Computed values

When monoclinic Y2O3 in C2/m is calculated with r2SCAN, harmonic, the lowest optical phonon at Γ (negative if imaginary) by r2SCAN is 92 cm⁻¹, the highest phonon at Γ without the LO shift by r2SCAN is 612 cm⁻¹, the lowest phonon among the waves that double the cell (negative if imaginary) by r2SCAN is 51 cm⁻¹, the most imaginary phonon (negative, or 0 if there is none) by r2SCAN is 0 cm⁻¹, the top of the phonon spectrum by r2SCAN is 644 cm⁻¹ and the mean phonon frequency by r2SCAN is 314 cm⁻¹. When Y2O3 (Ia-3) is measured, the highest zone-centre phonon is 592 cm⁻¹ (powder, Raman). When the (0001) surface of MoN2 in P-6m2 is calculated with r²SCAN, the surface energy is 2.0 J/m2. We ran r2SCAN+rVV10 on wurtzite InN and found that its net moment is 0.0 μB/atom. When Sr16Nb8PO24N7 in P2/m is calculated with HSE, the calculated band gap is 0.8 eV. When Ta8Os in R-3 is calculated with r²SCAN, the bulk modulus is 222 GPa. When a (20-1) slab of K2WO4 in C2/m is calculated with r²SCAN, the surface energy is 0.2 J/m2. We ran HSE on Ba2MgGe2O7 in P-421m and found that its energy of formation is -2.5 eV/atom. When TiV15O24 in P1 is calculated with r2SCAN+U, the bulk modulus is 218 GPa. When Rb2BaNb2O7 in C2/m is calculated with r²SCAN, the density is 5.41 g/cm³, the energy above competing phases is -31 meV/atom and the cohesive energy is 5.86 eV/atom. We ran r²SCAN on UIrAl in P-62m and found that its energy of formation is -0.8 eV/atom. We ran r²SCAN on a (20-1) slab of Ni2CoSe4 in C2/m (slab: large) and found that its adsorption energy of Cl by r2SCAN is 0.00 eV, its adsorption energy of H2O by r2SCAN is -0.42 eV and its adsorption energy of Cl less that of H2O by r2SCAN is 0.42 eV. When HgIn2Se3 in R3m is calculated with r2SCAN+rVV10, the shear modulus is 11 GPa and the Young's modulus is 30 GPa.